Crystal & System & Functional & V/N [A^3/atom] & experimental value \\
\hline
MnP-type NiSi & +1.5% equibiaxial strain in (001) & PBEsol & 12.0 & unstrained NiSi (Pnma): volume = 12.09 Å³/atom (diffraction) \\